Computed values

[DFT (r2SCAN)] Ba₂LaRuO₆ (#148): theoretical E_gap = 1.3 eV
[PBE+D3(BJ)] ordered MgBr₀.₅Cl₁.₅ (#8): isotropic shear modulus μ (Hill approximation) = 12.59 GPa, VRH Young's modulus = 31.52 GPa, maximum zone-centre phonon frequency ω_max of the modelled cell = 340.0 1/cm, mixing enthalpy with respect to P3̄m1 MgBr₂ and P3̄m1 MgCl₂ = 5.750 meV per atom, VRH Poisson's ratio = 0.252
[MACE-MPA-0+D3(BJ) (machine-learned potential)] HfSnSSe₃ (#156), neutral missing Se atom (site 3 of 3), 24-atom cell, from the pure elements: E_f = 3.3 eV
[LAK] SnP₃ (#166), neutral missing Sn atom, 32-atom cell, Sn-rich (remark: doubtful: it includes the strain energy of another functional's geometry): E_f = 0.0 eV
[RPBE] Fe₄Ni₃ (#12), (110) facet, 11.8 Å film: work function = 4.1 eV
[SevenNet-l3i5 (machine-learned potential)] Mg₃P₂ (#164), neutral missing Mg atom (4-fold site), 30-atom cell, Mg-rich: E_f = 1.5 eV
[r²SCAN+D3(BJ)] WSeTe (#186), neutral missing W atom, 24-atom cell: mean outward NN displacement Δr around the defect = 0.008 Å, maximum host-atom displacement = 0.368 Å
[DFT (PBE)] Rh (#225), (110) facet, 4.0 Å film: work function = 4.4 eV; vs expt.: work function 4.8 eV ((110) face)
[DFT (PBEsol)] Cu₂O (#224), (111) facet, 4.9 Å film: ionization potential (IP) = 5.2 eV; vs expt.: ionisation energy 5.78 eV ((111) face, 90 K, 6 eV laser photoemission)
[DFT (LDA)] ordered In₀.₅Al₀.₅Sb (#160), substitutional Cd impurity at the In site, 1 in 7: theoretical electronic gap between occupied and empty levels = 0.000 eV
[DFT (PBE)] In₂GaN₃ (#156): lattice parameter a = 3.461 Å, lattice constant c = 16.95 Å
[DFT (PBE)] Bi₃SbS₆, neutral missing Bi atom (site 3 of 3) in a sheet, 30-atom cell, from the pure elements: E_f = 2.8 eV
[PET-OMat-S (machine-learned potential)] Nb4Se7Te (P3m1), neutral Se vacancy (site 2 of 7), 36-atom cell, from the pure elements (remark: doubtful: it includes the strain energy of another functional's geometry): E_f = 2.6 eV
[HSE06@PBE] Ca₂SbCl (#156), (112̄0) facet, 9.2 Å film: electron affinity χ = 2.5 eV
[DFT (LDA)] FeCoNi₂B₄ (#6), neutral Fe on the Ni site (site 2 of 2), 32-atom cell: mean outward NN displacement Δr around the defect = -0.030 Å, maximum host-atom displacement = 0.046 Å
[DFT (PBEsol)] SiC (P63/mmc), (11-20) surface, 7.1 Å film: average DOS within approximately ±0.4 eV of the Fermi level = 0.203 states/eV per atom
[DFT (r2SCAN)] half-Heusler YPtSb, (110) facet, 9.2 Å film: specific surface energy = 1.2 J m⁻²
[DFT (PBE)] MoRu2Al (Fm-3m), (110) surface, 6.4 Å film: work function = 4.7 eV
[DFT (r2SCAN)] Hf₃TaNb₂N₆ (#156): lattice parameter a = 3.049 Å, lattice constant c = 16.54 Å
[DFT (PBE)] ordered Ga₀.₅Al₀.₅Sb (#8), (010) facet, 8.2 Å film: average DOS within approximately ±0.2 eV of the Fermi level = 0.330 states/eV per atom
[DFT (r2SCAN)] ordered Cu₂Sb₀.₂₅As₀.₇₅ (#38), substitutional P impurity at the As site (site 1 of 2), 1 in 6 (remark: doubtful: it includes the strain energy of another functional's geometry): substitution energy E_sub = 0.0 eV
[DFT (LDA)] ordered Sn₀.₅Ge₀.₂₅Si₀.₂₅ (#156), neutral Sn on the Ge site (next to 1 Ge and 3 Sn), 32-atom cell: average DOS within approximately ±0.4 eV of the Fermi level = 0.151 states/eV per atom
[DFT (PBE)] L10 MnPd (#123), neutral missing Mn atom, 32-atom cell: average DOS within approximately ±0.4 eV of the Fermi level = 0.493 states/eV per atom, spin polarization near the Fermi level = -0.68 %, total spin magnetic moment of the cell = 4.514 μB, maximum spin magnetic moment on a single atom = 3.899 μB
[DFT (PBE)] Mg₄MnO₅ (#166), neutral missing O atom (site 3 of 3), 40-atom cell: total spin magnetic moment of the cell = 20 μB, maximum spin magnetic moment on a single atom = 4.433 μB
[DFT (PBEsol)] Cs₄H₄SeS₃O₁₆ (#1): cell volume per atom = 17 Å^3/atom
[rSCAN] ordered Sn₀.₁₂₅Ge₀.₁₂₅Si₀.₇₅ (#160), neutral missing Ge atom, 32-atom cell, from the pure elements (remark: doubtful: it includes the strain energy of another functional's geometry): E_f = 2.7 eV
[DFT (PBE)] HfGeO₄ (#15), substitutional Sb impurity at the Hf site, 1 in 4 (remark: doubtful): substitution energy E_sub = 8.2 eV
[DFT (PBEsol)] α-SrSi₂: E_form = -0.4 eV atom⁻¹; vs expt.: SrSi2 (I41/amd): formation enthalpy -120.9 kJ/mol (298 K, Knudsen effusion mass spectrometry and weight loss)
[DFT (PBEsol)] epsilon-Cu3Sn (Pmmn), (001) surface, 9.6 Å film: ⟨d_NN⟩ = 2.564 Å, film thickness t from the outermost nuclear positions = 8.054 Å, shortest nearest-neighbor distance = 2.491 Å
[PBE+D3] otavite (CdCO3) (R-3c), B substituting for C, 25% B: theoretical maximum bandgap in the neighbourhood of the Fermi energy = 2.692 eV, theoretical electronic gap between occupied and empty levels = 0.000 eV
[DFT (PBEsol)] RuNi₂Si₆ (#139), (100) facet, 3.9 Å film: average DOS within approximately ±0.2 eV of the Fermi level = 0.456 states/eV per atom
[DFT (LDA)] Cd₅ZnTe₆ (#156): theoretical maximum bandgap in the neighbourhood of the Fermi energy = 0.642 eV, theoretical electronic gap between occupied and empty levels = 0.642 eV